Within PET-OMat-S (machine-learned potential), Y2Co3Al in R-3m is found to have an atomic volume of 16 Å³ per atom.

PbGaPtBaGe in Aem2 was studied in r2SCAN, where its atomic volume equals 24 Å³ per atom.

Within r2SCAN+D4, Sr2AlIn in Cm is found to have an atomic volume of 39 Å³ per atom.

Within LDA, Mo6CuPt in Pm-3 is found to have an atomic volume of 14 Å³ per atom.

Within PBEsol, CoZrSi3 in Cmmm is found to have an atomic volume of 15 Å³ per atom.

RuV8 in I4/mmm was studied in PBEsol, where its atomic volume equals 13 Å³ per atom.

Ga6Pt2Ni2La in Amm2 was studied in HSE06, where its atomic volume equals 16 Å³ per atom.

Within PBEsol, Ca4Sr2Ba in P3m1 is found to have an atomic volume of 46 Å³ per atom.

TiVMo2N4 in P2/m was studied in r2SCAN, where its atomic volume equals 10 Å³ per atom.

YAuSi in Cmc21 was studied in PBEsol, where its atomic volume equals 20 Å³ per atom. Experiment gives YAuSi (P63mc) a volume of 20.03 Å³/atom (diffraction).

AlLaO3 in Imma was studied in PBEsol, where its atomic volume equals 11 Å³ per atom. Experiment gives AlLaO3 (Pm-3m) a volume of 11.11 Å³/atom (diffraction).

Al3Ga2Hf in P-4m2 was studied in HSE06, where its atomic volume equals 18 Å³ per atom.